Calculated properties

- KTlGa2Te3 [P2/m, No. 10]: r²SCAN+rVV10 largest eigenvalue of κ_lat (r2SCAN, phonon BTE, T = 300 K) 0.47 W m-1 K-1
- Bi3V3O11 [R-3, No. 148], (10-11) surface plane: r2SCAN (remark: perhaps lowered by a distortion) specific surface energy 0.6 J m⁻²
- InGaSe5 [Cc]: at 0 K, r²SCAN largest component of the clamped Pockels tensor 13.81 pm/V, maximum n³r (clamped) 312.1 pm/V, maximum ratio of clamped n³r to the dielectric constant in the field direction 21.54 pm/V
- Cs3AsTe4 [Pnma], (110) surface: r²SCAN+rVV10 (remark: perhaps lowered by a distortion) specific surface energy 0.2 J m⁻²
- Mg2SeS [P3m1, No. 156], temperature: 300: Boltzmann equation in PET-MAD, on a structure that the potential relaxed and DFT didn't wave-like tunneling fraction of κL at 300 K from the Boltzmann transport equation with a machine learning potential 0.29 %, relative contribution of four-phonon processes to the scattering of heat-carrying modes at 300 K, from the Boltzmann transport equation with a machine-learned potential 11.5 %, phonon mean free path at 50% cumulative lattice thermal conductivity at 300 K (BTE, machine-learning potential) 70.4 nm, BTE-calculated a-axis lattice thermal conductivity κL at T = 300 K using a machine learning potential (MLP) 21.18 W m-1 K-1, κL along b at 300 K (BTE, MLIP) 21.18 W m-1 K-1, lattice thermal conductivity along the c axis at 300 K (BTE, MLIP) 15.33 W m-1 K-1
- BiTe (bismuth monotelluride) [Fm-3m, No. 225], (211) surface plane: r²SCAN+rVV10 specific surface energy 0.2 J m⁻²
- Pd3SnO8 [Pm, No. 6]: HSE06 calculated band gap 1.8 eV
- YSb3Se6 [P2_1/m, No. 11]: r2SCAN ΔHf -0.8 eV per atom
- La3Mg [Pm-3m, No. 221]: r2SCAN average volume per atom 34 Å^3/atom
- Bi2OI4 [P-1, No. 2], (101) surface plane: r²SCAN+rVV10 (remark: perhaps lowered by a distortion) specific surface energy 0.2 J m⁻²
- hexagonal mercury oxide [P3_121, No. 152], scheme: MBD-FI, parts: chains: HSE06+MBD-FI (on r²SCAN+D4's structures) inter-chain binding energy per unit length from HSE06+MBD-FI 188 meV/Å
- Mg2Ga4Al [I4/mmm]: r2SCAN ωp,mid/ωp,max (principal values) 1, solar absorption efficiency of a flat surface 32 %, T_vis (daylight, 10 nm thick film) 9 %, plasmonic quality factor −ε1/ε2 at 300 nm 1.79, R(300 nm) 78 %, variation of reflectance R with polarisation at 300 nm 2 points
- BiSe2 [C2/m]: a photodiode's simulation (drift-diffusion, with HSE06's gap and AMSET on r²SCAN's bands) photodiode f_3dB 13.37 GHz, product of 3 dB bandwidth and QE 13.37 GHz, saturation photocurrent per unit area 2752.1 A/cm², QE at 530 nm 100 %
- HfZrAlSi [Amm2]: PBEsol net magnetization 0.0 μB per atom
- YAl2C2 [P-3m1, No. 164]: r2SCAN variation of reflectance R with polarisation at 555 nm 37 points
- Ba4Bi3HgO12 [I41/a]: r²SCAN+rVV10 density ρ 8.21 g/cm^3, energy above the convex hull of competing phases -31 meV/atom, E_coh 4.53 eV per atom
- Ba3Y4O9 [R-3c]: r2SCAN ion-clamped dielectric constant (r²SCAN) 3.88
- LiAgSb2Se4 [P2_1/m, No. 11]: r2SCAN ΔHf -0.5 eV per atom
- Cs2HfWB2O9 [P2_12_12_1, No. 19]: r2SCAN shear modulus μ 23 GPa, elastic modulus (E) 55 GPa
- Sn2SiS4 [P21]: HSE06, on the structure from r²SCAN+rVV10 high-frequency dielectric constant (HSE06) 7.20
- Y2Zr6N7 [Fm-3m, No. 225]: PBEsol shear modulus μ 142 GPa, elastic modulus (E) 349 GPa
- ScVAl2B8 [P6mm, No. 183]: r2SCAN ΔHf -0.4 eV per atom
- GaNbO4 (gallium orthoniobate) [P2/c, No. 13], gap: HSE06, wavelength: 193, period: 100, width: 30, height: 150: an index that was given by hand (remark: with an index that was given by hand) wire-grid polarisation extinction ratio for 193 nm light 53.8 dB, optical transmission through the wire-grid polarizer (WGP) at 193 nm 27 %, Re(ñ) of the film at 193 nm 2.22, extinction coefficient k of the film at 193 nm 1.19
- Y2ScAlN [P4/mmm, No. 123]: r2SCAN shear modulus μ 75 GPa, elastic modulus (E) 179 GPa
- Zr6NbN8 [Cmmm, No. 65]: r2SCAN net magnetization 0.0 μB per atom
- ZrTeSe2 [P2_1/m, No. 11], start: HSE06: G0W0 from HSE06 min. Eg^dir (G0W0, HSE06 start) 0.77 eV, Eg^dir − Eg (HSE06+G0W0) 0.17 eV
- (C2H6)(CH4)(HCl)2(PCl2F) [P-1, No. 2]: G0W0 from r²SCAN calculated lowest direct QP bandgap (G0W0, before subtracting the exciton binding energy) 8.35 eV
- Cu3GeO4 [P2/m, No. 10], temperature: 300: r2SCAN (remark: without scattering by spins) largest eigenvalue of κ_lat (r2SCAN, phonon BTE, T = 300 K) 16.79 W m-1 K-1, mean κ_lat at 300 K with no phonon–isotope scattering (r2SCAN phonon BTE) 12.50 W m-1 K-1, κL along a at 300 K (BTE, r2SCAN) 6.11 W m-1 K-1, BTE-calculated b-direction phonon thermal conductivity κph at 300 K in r2SCAN 13.63 W m-1 K-1, phonon thermal conductivity along the c axis at 300 K from r2SCAN Boltzmann transport calculations 15.93 W m-1 K-1
- In2Ti9N8 [P-3m1]: r2SCAN average volume per atom 11 Å^3/atom
- Sc2PS [P4/mmm, No. 123]: r²SCAN, from the Fermi surface mean intraband plasma frequency 4.97 eV
- AgTaTeO6 [Pna2_1, No. 33]: HSE06 calculated direct gap Eg^dir 2.84 eV
- ZnSb2O6 (zinc antimonate) [P4_2/mnm, No. 136]: HSE06 calculated band gap 2.8 eV [measured: band gap = 3.31 eV (single crystal, 295 K, UV-vis absorption edge)]